Simulation summary

PtNiCu2Al4 (Pmmm, No. 47) (-3% biaxial strain in the (001) plane) was studied in DFT (PBE), where its electronic density of states near the Fermi level (within about 0.2 eV) equals 0.270 states/eV per atom, its strain energy equals 9.561 meV atom⁻¹ and its ⟨σ∥⟩ (tension positive) equals -2.579 GPa. hexagonal close-packed Ti was studied in DFT (PBE), where its electronic density of states near the Fermi level (within about 0.2 eV) equals 1.083 states/eV per atom. Within DFT (PBEsol), Mn2AlSb (P21, No. 4) is found to have an electronic density of states near the Fermi level (within about 0.2 eV) of 0.518 states/eV per atom, a spin polarisation of the electronic states near the Fermi level of -44.79 % and a largest local spin magnetic moment μ_spin of 2.339 Bohr magnetons. Within LAK, NiPdSi2 (P21) (+4.5% biaxial strain in the (100) plane) is found to have an electronic density of states near the Fermi level (within about 0.2 eV) of 0.218 states/eV per atom. Within DFT (PBEsol), K2SnO2 (Immm) (on the lattice of K2ZnO2) is found to have an electronic density of states near the Fermi level (within about 0.2 eV) of 0.399 states/eV per atom. Within DFT (r2SCAN), ZrVC2 (C2/m, No. 12) (+1.6% uniaxial strain along [100]) is found to have an electronic density of states near the Fermi level (within about 0.2 eV) of 0.426 states/eV per atom, a strain energy of 2.978 meV atom⁻¹ and a uniaxial normal stress (compression negative) of 5.340 GPa. Within BLYP, V3B2 (P4/mbm) is found to have an electronic density of states near the Fermi level (within about 0.2 eV) of 0.361 states/eV per atom. Within DFT (PBEsol), Ta2Nb4CN2 (C2, No. 5) (-0.5% uniaxial strain along [001]) is found to have an electronic density of states near the Fermi level (within about 0.2 eV) of 0.320 states/eV per atom, a strain energy of 0.408 meV atom⁻¹ and a uniaxial normal stress (compression negative) of -1.913 GPa. Within DFT (LDA), IrCo3Si4 (Pm, No. 6) is found to have an electronic density of states near the Fermi level (within about 0.2 eV) of 0.488 states/eV per atom, a spin polarisation of the electronic states near the Fermi level of -12.31 % and a largest local spin magnetic moment μ_spin of 0.181 Bohr magnetons. NbWAl6 (P4/mmm, No. 123) was studied in DFT (LDA), where its electronic density of states near the Fermi level (within about 0.2 eV) equals 0.453 states/eV per atom. Within DFT (PBEsol), MnP-type NiSi (Pnma, No. 62) (+1.2% uniaxial strain along [001]) is found to have an electronic density of states near the Fermi level (within about 0.2 eV) of 0.302 states/eV per atom. Within LAK, GdN (Fm-3m, No. 225) is found to have an electronic density of states near the Fermi level (within about 0.2 eV) of 0.026 states/eV per atom, a spin polarisation of the electronic states near the Fermi level of 100 % and a largest local spin magnetic moment μ_spin of 6.747 Bohr magnetons. Experiment gives GdN (Fm-3m) an ordered moment of 7 μB (film, 79.4 nm, for Gd, SQUID saturation magnetisation). Within DFT (PBE), Si4GeSn3 (P2) (-3% biaxial strain in the (001) plane, other dimensions held) is found to have an electronic density of states near the Fermi level (within about 0.2 eV) of 0.042 states/eV per atom, a strain energy of 21.66 meV atom⁻¹ and a ⟨σ∥⟩ (tension positive) of -4.714 GPa. Within WC, AuCu3-type YSn3 (Pm-3m) (remark: doubtful) is found to have an electronic density of states near the Fermi level (within about 0.2 eV) of 0.484 states/eV per atom. Within DFT (PBEsol), Ti2W2Cu (Cm, No. 8) (+1% uniaxial strain along [010]) is found to have an electronic density of states near the Fermi level (within about 0.2 eV) of 1.017 states/eV per atom, a strain energy of 0.467 meV atom⁻¹ and a uniaxial normal stress (compression negative) of 1.188 GPa. Ba2TiNbO6 (P4/mmm, No. 123) (on the lattice of Ba2HfNbO6) was studied in DFT (r2SCAN), where its electronic density of states near the Fermi level (within about 0.2 eV) equals 0.231 states/eV per atom. Within DFT (PBE), TaNbN2 (P-6m2) (-2% uniaxial strain along [0001]) (remark: doubtful) is found to have an electronic density of states near the Fermi level (within about 0.2 eV) of 0.081 states/eV per atom. Within DFT (PBE), MnFePd3Ni3 (P-4m2) (-0.5% uniaxial strain along [110]) is found to have an electronic density of states near the Fermi level (within about 0.2 eV) of 0.686 states/eV per atom, a spin polarisation of the electronic states near the Fermi level of -54.89 %, a largest local spin magnetic moment μ_spin of 3.598 Bohr magnetons, a strain energy of 0.239 meV atom⁻¹ and a uniaxial normal stress (compression negative) of -1.155 GPa. ordered Hf0.5Ti0.5Te2 (P-3m1, No. 164) was studied in r²SCAN+SOC, where its electronic density of states near the Fermi level (within about 0.2 eV) equals 0.348 states/eV per atom. Within PBE+SOC, ordered CdSe0.25S0.75 (Pm-3m, No. 221) (remark: doubtful) is found to have an electronic density of states near the Fermi level (within about 0.2 eV) of 0.052 states/eV per atom. Within DFT (r2SCAN), NbNH (Pmn21, No. 31) is found to have an electronic density of states near the Fermi level (within about 0.2 eV) of 0.716 states/eV per atom. Within DFT (PBEsol), ZrNiSi2 (P4/mmm, No. 123) (on the lattice of TiNiSi2) is found to have an electronic density of states near the Fermi level (within about 0.2 eV) of 0.395 states/eV per atom and a largest local spin magnetic moment μ_spin of 0.000 Bohr magnetons. Ni2PI (Cm) (+3.6% biaxial strain in the (001) plane) was studied in DFT (PBEsol), where its electronic density of states near the Fermi level (within about 0.2 eV) equals 0.699 states/eV per atom. Within DFT (PBE), Mn2SbPb (P-6m2, No. 187) (+2% biaxial strain in the (0001) plane) is found to have an electronic density of states near the Fermi level (within about 0.2 eV) of 0.546 states/eV per atom, a mean Fermi velocity ⟨vF⟩ of 4.868 10⁵ m/s, a spin polarisation of the electronic states near the Fermi level of -4.65 %, a largest local spin magnetic moment μ_spin of 3.375 Bohr magnetons, a strain energy of 5.075 meV atom⁻¹ and a ⟨σ∥⟩ (tension positive) of 2.030 GPa.